In3GaP3As (Amm2), +2% biaxial strain in the (001) plane / SevenNet-0 (machine-learned potential) / average volume per atom 26.1 Å^3/atom
bct Si (No. 139), uniaxially strained by +1.5% along [001] / PBEsol / average volume per atom 21.3 Å^3/atom [observed: unstrained Si (Fd-3m): volume 20.02 Å³/atom (diffraction)]
SiGe (P63mc) / HSE06 / average volume per atom 21.4 Å^3/atom
SnSi$_{2}$O$_{6}$ (No. 46) / HSE06 / average volume per atom 15.7 Å^3/atom
C54 TiSi2 (Fddd), +2.4% uniaxial strain along [100] / TM / average volume per atom 14.0 Å^3/atom [observed: unstrained TiSi2 (Fddd): volume 14.14 Å³/atom (diffraction)]
bcc Ta, uniaxially strained by +2.4% along [111] / spline MEAM (force field) / average volume per atom 18.5 Å^3/atom [observed: unstrained Ta (Im-3m): volume 18.01 Å³/atom (diffraction)]
AlOs$_{6}$Si (No. 123) / optB88-vdW / average volume per atom 14.3 Å^3/atom
HfTa$_{4}$VC$_{6}$ (No. 164) / r2SCAN+D3(BJ)-ATM / average volume per atom 10.9 Å^3/atom